{"compound": "MoO12Re3", "space_group": "P4/mmm, #123", "method": "PET-OMAD-S (machine-learned potential)", "Voigt–Reuss–Hill shear modulus [GPa]": 128.6, "modulus of elasticity (Hill average) [GPa]": 327.1, "second-order elastic constant C11 [GPa]": 621.4, "second-order elastic constant C12 [GPa]": 47.79, "second-order elastic constant C13 [GPa]": 47.30, "second-order elastic constant C33 [GPa]": 626.8}
{"compound": "AsN2Zr2", "space_group": "I4/mmm, #139", "system": "pressure: 2 GPa", "method": "r2SCAN+rVV10", "average volume per atom [Å3/atom]": 16.0}
{"compound": "LiNaO6Ta2", "space_group": "R32, #155", "method": "SevenNet-l3i5+D3(BJ) (machine-learned potential)", "enthalpy of formation [eV/atom]": -2.70}
{"compound": "VCo2Al", "space_group": "Fm-3m", "method": "PBEsol", "crystallographic density Dx [g cm⁻³]": 7.082, "mean NN distance [Å]": 2.461, "length of lattice vector a [Å]": 5.684, "mean distance between the cobalt site and the 8 closest atoms [Å]": 2.461, "expt.": "a = 5.77 Å (L2_1/B2, partial B2 disorder)"}
{"compound": "zincblende cobalt mononitride", "method": "PBEsol", "compression modulus [GPa]": 279}
{"compound": "yttrium orthotantalate", "space_group": "P-4m2, #115", "system": "pressure: 2.5 GPa", "method": "PBE", "average volume per atom [Å3/atom]": 11.5, "expt.": "YTaO4 (P2/c) at ambient pressure: volume = 12.21 Å³/atom (diffraction)"}
{"compound": "FeMn6Ni7", "space_group": "P4/mmm, #123", "system": "-3% (001) biaxial strain", "method": "PW91", "electronic DOS in a window of about ±0.4 eV centered on the Fermi energy [states/eV per atom]": 0.741, "DOS spin polarization near EF [%]": -50.79, "largest on-site spin moment [μ_B]": 3.650}
{"compound": "Be3Se4Zn", "space_group": "P3m1, #156", "method": "HSE06", "calculated E_gap [eV]": 3.54}
{"compound": "tetragonal barium titanium oxide", "space_group": "P4mm, #99", "system": "(100)-plane biaxial strain: +2.4%, cell clamped out of plane", "method": "PBE+U", "remark": "without LO-TO splitting", "highest-frequency Γ mode without LO–TO splitting [cm-1]": 462, "expt.": "unstrained BaTiO3 (P4mm): highest zone-centre phonon = 515 cm⁻¹ (single crystal, Raman)"}
{"compound": "KLaHf2O6", "space_group": "Amm2", "method": "r2SCAN", "calculated minimum direct band gap [eV]": 4.281}
{"compound": "Mn3Ni4O12Sn", "space_group": "Im-3, #204", "method": "PBE+U", "length of lattice vector a [Å]": 7.377}
{"compound": "BaMn2Sb2", "space_group": "I4/mmm, #139", "method": "PBEsol", "net spin moment [Bohr magnetons per atom]": 0.00}
{"compound": "AgGeTi", "space_group": "I4/mmm, #139", "system": "keeping the HfAgGe lattice", "method": "PBEsol", "electronic DOS in a window of about ±0.2 eV centered on the Fermi energy [states/eV per atom]": 0.423}
{"compound": "C14 Laves phase TiFe2", "space_group": "P63/mmc", "system": "+3% uniaxial strain along [11-20]", "method": "EAM (force field)", "strain energy [meV per atom]": 7.879, "uniaxial stress (tension positive) [GPa]": 6.197}
{"compound": "AlAsGaSb", "space_group": "P3m1, #156", "system": "keeping the GaAlPSb lattice", "method": "PET-OMat-S (machine-learned potential)", "compression modulus [GPa]": 70}
{"compound": "zincblende indium monoantimonide", "space_group": "F-43m, #216", "system": "uniaxial ε_[001] = +2%, ε⊥ = 0", "method": "PET-OMat-S (machine-learned potential)", "remark": "without LO-TO splitting", "highest-frequency Γ mode without LO–TO splitting [cm-1]": 158, "expt.": "unstrained InSb (zincblende, F-43m): highest zone-centre phonon = 179.6 cm⁻¹ (300 K, polarized micro-Raman)"}